Calculated properties

HSE06@PBE run on Y2SiWO8 [I-4], uniaxial ε_[001] = +1.5%, ε_⊥ = 0 finished: calculated electronic band gap = 4.7 eV
RPBE run on FeB (iron monoboride) [Pnma] finished: density of states within about 0.2 eV of the Fermi energy = 0.766 states/eV per atom, spin polarization near E_F = -74.54 %, max. atomic spin moment m_s = 1.207 μB [experiment: ordered moment = 1.1 μB (for Fe, 4 K, magnetisation)]
PBEsol run on Ga2AlAs3 [Imm2] finished: cell volume per atom = 23 Å^3/atom
rigid-ion Morse (force field) run on ordered Mg0.25Zn0.75O [P3m1], -1.2% isotropic strain within the (11-20) plane finished: E_strain = 1.412 meV per atom, mean in-plane stress (negative in compression) = -1.540 GPa
PBE run on L10 FePt [P4/mmm] finished: wavenumber of the lowest-lying optical phonon at the Brillouin zone centre (negative if imaginary) = 161.3 cm^-1
WC run on MgAl2CGe [P3m1] finished: density of states within about 0.2 eV of the Fermi energy = 0.204 states/eV per atom
PBE run on chalcopyrite silver aluminum selenide finished: cell volume per atom = 25 Å^3/atom [experiment: volume = 23.83 Å³/atom (diffraction)]
PET-MAD-S 1.6 (machine-learned potential) run on KF (potassium fluoride) [Fm-3m], under an applied pressure of 2.5 GPa finished: cell volume per atom = 18 Å^3/atom [experiment: KF (Fm-3m) at ambient pressure: volume = 19.11 Å³/atom (diffraction)]
LDA run on body-centered cubic molybdenum finished: bulk modulus = 290 GPa [experiment: bulk modulus = 261 GPa (fiber)]
PBEsol run on ordered Ge0.625Si0.375 [P3m1] finished: wavenumber of the lowest-lying optical phonon at the Brillouin zone centre (negative if imaginary) = 49.85 cm^-1
PBEsol run on V3Mn3Sn2 [P-6m2], +1.6% isotropic strain within the (0001) plane finished: cell length a = 5.583 Å, unit cell dimension c = 4.228 Å, crystal density = 8.074 g/cm³, nearest-neighbor distance averaged over all atoms = 2.533 Å, minimum distance from V to its nearest neighbors = 2.450 Å, maximum distance from V to its first-shell neighbors = 3.133 Å
MACE-MPA-0 (machine-learned potential) run on MnCoPtCu [Pmmm] (remark: without LO-TO splitting) finished: maximum zone-center phonon frequency (no LO-TO splitting) = 242 cm^-1